Simulation summary

calcite-type ScBO3 [R-3c], temperature: 300, grain: 20; r2SCAN; lattice thermal conductivity along c at 300 K by the Boltzmann equation in r2SCAN: 17.15 W/(m K) [lab value: thermal conductivity 23 W/(m K) (along c, 300 K, absolute steady-state longitudinal heat flow)]
tetragonal Ag1 Ba8 P5 [I-4], temperature: 300; r²SCAN+rVV10; lattice thermal conductivity along c at 300 K by the Boltzmann equation in r2SCAN: 1.15 W/(m K)
cristobalite-type BPO4 [I-4], temperature: 300; r2SCAN; lattice thermal conductivity along c at 300 K by the Boltzmann equation in r2SCAN: 49.10 W/(m K)
monoclinic Ag1 Al3 Na2 Se6 [C2/c], temperature: 300; r2SCAN; lattice thermal conductivity along c at 300 K by the Boltzmann equation in r2SCAN: 0.34 W/(m K)
monoclinic Al2 Co1 Cu3 O6 [C2/m], temperature: 300; r2SCAN; lattice thermal conductivity along c at 300 K by the Boltzmann equation in r2SCAN: 88.67 W/(m K)
PtSnS [R3], temperature: 300; r2SCAN; lattice thermal conductivity along c at 300 K by the Boltzmann equation in r2SCAN: 7.33 W/(m K)
chalcopyrite ZnSnN2, temperature: 300; r²SCAN+rVV10; lattice thermal conductivity along c at 300 K by the Boltzmann equation in r2SCAN: 54.79 W/(m K)
NiAs-type MgS, temperature: 300, grain: 20; r²SCAN+rVV10; lattice thermal conductivity along c at 300 K by the Boltzmann equation in r2SCAN: 11.35 W/(m K)
tetragonal La1 Pb4 Se6 Tl1 [I41/amd], temperature: 300; r²SCAN+rVV10; lattice thermal conductivity along c at 300 K by the Boltzmann equation in r2SCAN: 0.80 W/(m K)
monoclinic P2 S3 [P21/c], temperature: 300; r²SCAN+rVV10; lattice thermal conductivity along c at 300 K by the Boltzmann equation in r2SCAN: 9.11 W/(m K)
kesterite Ag2ZnSnTe4, temperature: 300; r2SCAN; lattice thermal conductivity along c at 300 K by the Boltzmann equation in r2SCAN: 1.76 W/(m K)
monoclinic Be1 Ge1 La2 O6 [C2], temperature: 300; r2SCAN; lattice thermal conductivity along c at 300 K by the Boltzmann equation in r2SCAN: 15.92 W/(m K)
tetragonal ordered Ge0.25Si0.75C [I-42m], temperature: 300; r2SCAN; lattice thermal conductivity along c at 300 K by the Boltzmann equation in r2SCAN: 178.58 W/(m K)
cubic Al1 N1 [Fm-3m], temperature: 300, grain: 20; r2SCAN; lattice thermal conductivity along c at 300 K by the Boltzmann equation in r2SCAN: 75.39 W/(m K) [lab value: Al1 N1 (P63mc): thermal conductivity 180 W/(m K) (ceramic, sintered)]
Cs7NaPb8 [Pa-3], temperature: 300; r²SCAN+rVV10; lattice thermal conductivity along c at 300 K by the Boltzmann equation in r2SCAN: 0.14 W/(m K)
wurtzite AlSb [P63mc], temperature: 300; r²SCAN+rVV10; lattice thermal conductivity along c at 300 K by the Boltzmann equation in r2SCAN: 44.30 W/(m K) [lab value: AlSb (F-43m): thermal conductivity 57 W/(m K) (300 K, handbook value)]
monoclinic Na4 O5 W1 [P21/c], temperature: 300; r2SCAN; lattice thermal conductivity along c at 300 K by the Boltzmann equation in r2SCAN: 2.65 W/(m K)
monoclinic Al2 O5 Sn1 [Cm], temperature: 300, grain: 20; r2SCAN; lattice thermal conductivity along c at 300 K by the Boltzmann equation in r2SCAN: 18.57 W/(m K)
orthorhombic In3 S3 Tl1 [Pnnm], temperature: 300; r2SCAN; lattice thermal conductivity along c at 300 K by the Boltzmann equation in r2SCAN: 1.67 W/(m K)
triclinic Cd1 Cu1 Sb5 Si3 [P1], temperature: 300; r²SCAN+rVV10; lattice thermal conductivity along c at 300 K by the Boltzmann equation in r2SCAN: 8.21 W/(m K)
orthorhombic Mg1 O2 [Pbca], temperature: 300; r2SCAN; lattice thermal conductivity along c at 300 K by the Boltzmann equation in r2SCAN: 31.81 W/(m K)
NaMg3NbAs4 [P-43m], temperature: 300; r2SCAN; lattice thermal conductivity along c at 300 K by the Boltzmann equation in r2SCAN: 5.12 W/(m K)
Al6TeO12 [P-31c], temperature: 300; r2SCAN; lattice thermal conductivity along c at 300 K by the Boltzmann equation in r2SCAN: 19.39 W/(m K)
wurtzite GeC [P63mc], temperature: 300; r2SCAN; lattice thermal conductivity along c at 300 K by the Boltzmann equation in r2SCAN: 230.22 W/(m K)